[HSE06+D3] HIO3 (P2_12_12_1): calculated electronic band gap = 4.71 eV
[HSE] Mo2SmLiO8 (P2/c) (remark: 4f levels left out): calculated electronic band gap = 4.41 eV
[an optimally tuned hybrid with spin-orbit coupling] VGa3O7 (R3m): calculated electronic band gap = 5.88 eV
[DD-r²SCANH with spin-orbit coupling] Mg2SnGeP4 (I-4): calculated electronic band gap = 2.45 eV
[HSE] Li2HgGeO4 (I-42m): calculated electronic band gap = 2.63 eV
[G0W0 with spin-orbit coupling] GaMg2AsN4 (Pmn2_1): calculated electronic band gap = 3.98 eV
[HSE] CrSbS3 (Pnma): calculated electronic band gap = 1.63 eV [expt.: band gap = 0.9 eV (resistivity against temperature)]
[HSE] CsMg4P3 (P4/mmm): calculated electronic band gap = 2.05 eV
[HSE] Ag3CsSe2 (C2/m): calculated electronic band gap = 0.97 eV
[HSE] Cd3SrO4 (Cmmm): calculated electronic band gap = 1.43 eV
[DD-r²SCANH with spin-orbit coupling] GaAgTe2 (I-42d): calculated electronic band gap = 1.05 eV [expt.: band gap = 1.32 eV]
[r²SCAN] IrNaP (P4/nmm): calculated electronic band gap = 0.00 eV
[DD-r²SCANH with spin-orbit coupling] MoIn2O6 (P4_2/mnm): calculated electronic band gap = 2.75 eV
[HSE] Li2KP (Pmmn): calculated electronic band gap = 1.75 eV
[HSE] Sc2TeS2 (Immm): calculated electronic band gap = 1.52 eV
[HSE] orthorhombic Ba2SiO4 (Pnma): calculated electronic band gap = 6.42 eV
[r²SCAN+rVV10] Ag2Cu2TiS4 (I-42m): calculated electronic band gap = 1.72 eV
[HSE] Sr2LaBeO5 (Pnma): calculated electronic band gap = 0.98 eV
[HSE] La2PbTe4 (I-42d): calculated electronic band gap = 1.79 eV
[HSE] La2SrO4 (Pnma): calculated electronic band gap = 4.78 eV
[DD-RSH-CAM with spin-orbit coupling] Zr3GeO8 (I-42m): calculated electronic band gap = 6.74 eV
[DD-r²SCANH with spin-orbit coupling] Ti5BaO11 (P2_1/c): calculated electronic band gap = 4.75 eV
[r²SCAN] MgZr6Sn (P-6m2): calculated electronic band gap = 0.00 eV
[r²SCAN] L10 PtCo: calculated electronic band gap = 0.00 eV [expt.: PtCo (phase not stated): band gap = 0 eV (metallic, no gap)]
[HSE] HgGd2O4 (P-3m1): calculated electronic band gap = 3.68 eV
[TASK] Zn2BaO3 (Cmc2_1): calculated electronic band gap = 3.40 eV
[HSEsol] NbCsOBr4 (C2): calculated electronic band gap = 2.92 eV
[DD-r²SCANH with spin-orbit coupling] Ga2GeSe (I-42d): calculated electronic band gap = 1.19 eV
[r²SCAN+U] CaCu2O3 (Pmmn): calculated electronic band gap = 1.83 eV
[HSE] Ga3CuAs2Se2 (P-4m2): calculated electronic band gap = 0.97 eV
[HSE] Nb2CoO6 (P4_2/mnm): calculated electronic band gap = 3.07 eV
[r²SCAN] PdY3O (Pnma): calculated electronic band gap = 0.00 eV